Computed values

At the rVV10 level, Ag₂IrBr₆ in R3̄ shows an average volume per atom of 26.6 Å^3/atom.
According to DFT-PBEsol, ordered AlP₀.₂As₀.₈ in Imm2 has an arithmetic mean of the Voigt and Reuss shear moduli of 40.65 GPa, a modulus of elasticity (Hill average) of 103.3 GPa, an isotropic Poisson ratio (VRH) of 0.271, an empirically predicted hardness HV of 6.138 GPa and an isotropic aggregate VP of 6.120 km/s.
According to PET-OMat-S (machine-learned potential), Sr₂Cu₂Al in R3̄m (remark: doubtful: the cell is unstable against strain in DFT) has a second-order elastic constant C11 of 86.15 GPa, a second-order elastic constant C12 of 30.45 GPa, a second-order elastic constant C13 of 2.93 GPa, a second-order elastic constant C33 of 41.79 GPa and a second-order elastic constant C44 of -5.71 GPa.
When TeO2 (amorphous) is measured, the refractive index is 2.2 (at 589 nm). At the SG4 level, γ-TeO₂ in P2₁2₁2₁ shows a strong optical absorption onset E_onset at 10 μm⁻¹ of 3.304 eV, a R(589 nm) of 19.69 %, a refractive index at 589 nm of 2.595, an Im(ñ) at 589 nm of 0.000, a refractive index at 193 nm of 1.988 and an Im(ñ) at 193 nm of 1.667.
At the DFT-PBEsol level, Sr₂CdH₆ in P3̄m1 shows a Debye temperature from elastic constants of 406.1 K.
According to MACE-MPA-0 (machine-learned potential), Hf2VIn in P4/mmm has an average volume per atom of 19.8 Å^3/atom.
At the HSEsol level, Ag₂CoSnS₄ in I4̄ (-1% (001) biaxial strain) shows a total magnetic moment per atom of 0.00 μ_B/atom.
As measured, W (Im-3m) has a volume of 15.85 Å³/atom (298 K, diffraction). According to EAM (force field), W in Fd3̄m has an average volume per atom of 16.9 Å^3/atom.
At the DFT-PBEsol level, IrRu4Ag in P3m1 (remark: without LO-TO splitting) shows a maximum zone-center phonon frequency (no LO-TO splitting) of 274 1/cm.
At the DFT-r2SCAN level, Na2MnF6 in P-31m (spins alternating (0001) planes) shows a total magnetic moment per atom of 0.00 μ_B/atom.
At the PET-OMat-S (machine-learned potential) level, La2Ru2PbSi in P4mm shows a second-order elastic constant C44 of 8.52 GPa and an isotropic Poisson ratio (VRH) of 0.307.
According to DFT-PBEsol, MgHg₃S₂Se₂ in R3̄m has a calculated band gap of 0.00 eV.
According to AM05, Pb₃SeTe₂ in P3̄m1 has an average volume per atom of 32.5 Å^3/atom.
According to rev-vdW-DF2, In₃B₃N₄Sb₂ in Amm2 has a formation energy of 0.13 eV/atom.
According to DFT-HSE06, Mg₆Te₅Se in C2/m (under uniaxial strain of -3.6% in the [010] direction) has an average volume per atom of 24.5 Å^3/atom.
According to DFT-HSE06, In3Y4BN8 in P3m1 (at 5 GPa) has an average volume per atom of 15.2 Å^3/atom.
At the DD-RSH-CAM level, KTlI2 in R-3m (at 6 GPa) shows a calculated band gap of 3.99 eV.
At the LAK level, TiMoCN in R3m (remark: doubtful: it includes the strain energy of another functional's geometry) shows a formation energy of -0.77 eV/atom.
According to DFT-PBEsol, Ba₃Hf₂O₇ in I4/mmm has an average volume per atom of 15.4 Å^3/atom.
At the DFT-PBEsol level, Ce2MoO6 in I-42m (remark: doubtful) shows a N(E) within ~0.2 eV of EF of 1.677 states/eV per atom.
According to DFT-PBEsol, Co₂NiCu₃Sn₂ in Pm (under uniaxial strain of +1% in the [001] direction) has a N(E) within ~0.2 eV of EF of 0.761 states/eV per atom, a degree of spin polarisation around EF of -38.31 %, a maximum spin magnetic moment on a single atom of 1.034 μB, an energy relative to the unstrained structure of 0.550 meV/atom and an applied uniaxial stress (σ > 0 for tension) of 1.368 GPa.
According to PET-OMat-S (machine-learned potential), InGa6N7 in R3m has a second-order elastic constant C44 of 80.89 GPa, an isotropic Poisson ratio (VRH) of 0.246, an empirically predicted hardness HV of 14.29 GPa, an isotropic aggregate VP of 6.811 km/s, an aggregate shear-wave velocity VS of 3.951 km/s and a Debye temperature from elastic constants of 564.7 K.
According to DFT (LDA), SrZrO3 in Cmcm (at 7.5 GPa) has a calculated band gap of 3.52 eV.
At the DFT-r2SCAN level, MnPd₅ in Amm2 (under uniaxial strain of -1.5% in the [100] direction) (remark: doubtful: the result may have an error that comes from the set-up or the analysis) shows a maximum spin magnetic moment on a single atom of 4.301 μB.
According to TPSS, Pb₂RuTaO₆ in P4/mmm (external pressure of 10 GPa) has a total magnetic moment per atom of 0.10 μ_B/atom.
According to PET-OMAD-S (machine-learned potential), CaB₂Te₄ in I4/m (remark: without LO-TO splitting) has a maximum zone-center phonon frequency (no LO-TO splitting) of 622 1/cm.
At the DFT-PBEsol level, ordered Mo₀.₅W₀.₅Al₅ in P312 shows a bulk modulus B0 of 130 GPa.
According to DFT-PBEsol, Ca2CoNi3 in C2/m (+3.6% uniaxial strain along [010], other dimensions held) has a N(E) within ~0.4 eV of EF of 1.069 states/eV per atom, a maximum spin magnetic moment on a single atom of 1.150 μB, an energy relative to the unstrained structure of 8.848 meV/atom and an applied uniaxial stress (σ > 0 for tension) of 5.165 GPa.
According to mBJ, C2H8Cl2N4Se2Zn in P-1 (remark: doubtful) has an electron effective mass of 7.78 mₑ.
At the DFT-r2SCAN level, CoAgCu₃ in R3m (-3% (0001) biaxial strain) shows an average volume per atom of 12.2 Å^3/atom.
At the DFT (LDA) level, Cr₃Al₄ in I4/mmm shows a total magnetic moment per atom of 0.25 μ_B/atom.
According to r2SCAN+rVV10, Sn₂Ti₂S₃Te₅ in P3m1 has a crystal density of 5.594 g/cc, a mean NN distance of 2.722 Å, an a-axis length of 3.655 Å, a lattice constant c of 27.39 Å and a ⟨dNN⟩ (Sn site, 6-fold coordination) of 2.852 Å.